Task: estimate the LDA result for silica (SiO2) [Ibam] (at 6 GPa).
Answer: mean atomic volume 10.1 Å^3/atom
Experimentally, SiO2 (P3221) at ambient pressure has a volume of 12.56 Å³/atom (298 K, diffraction).

Task: estimate the r2SCAN result for WPdPt [Cmcm] (+2.4% biaxial strain in the (100) plane).
Answer: mean atomic volume 15.5 Å^3/atom

Q: What does HSE06+D3(BJ) give for TiSnPtS6 [R3] (+1.2% biaxial strain in the (0001) plane)?
A: The mean atomic volume is 19.8 Å^3/atom.

Task: estimate the BEEF-vdW result for CuHg2InTeS3 [P1].
Answer: mean atomic volume 27.2 Å^3/atom

Task: estimate the HISS+SOC result for Cu2CdTiS2Se2 [C2].
Answer: mean atomic volume 21.8 Å^3/atom

Task: estimate the SevenNet-0 (machine-learned potential) result for Mg3Zn2Ag3 [P-62m].
Answer: mean atomic volume 18.4 Å^3/atom

Task: estimate the PET-OMat-S (machine-learned potential) result for LiGaO2 [I41/amd].
Answer: mean atomic volume 9.0 Å^3/atom
Experiment gives LiGaO2 (Pna21) a volume of 10.75 Å³/atom (diffraction).

Task: estimate the PET-OMAD-S (machine-learned potential) result for MgInAlSe2S2 [C2].
Answer: mean atomic volume 25.0 Å^3/atom

Q: What does vdW-DF3-opt2 give for lead(II) oxide (PbO) [P2_13]?
A: The mean atomic volume is 19.5 Å^3/atom.
In the lab, PbO (P4/nmm) shows a volume of 19.83 Å³/atom (295 K, diffraction).

Task: estimate the HSE06 result for Be2ZnHgS4 [P-42m].
Answer: mean atomic volume 18.2 Å^3/atom

Task: estimate the PET-OMAD-S+D3(BJ) (machine-learned potential) result for B4PAsSb2 [R3m] (-0.5% uniaxial strain along [11-20]).
Answer: mean atomic volume 14.7 Å^3/atom

Q: What does LDA give for Y2S [P6_3mc]?
A: The mean atomic volume is 24.4 Å^3/atom.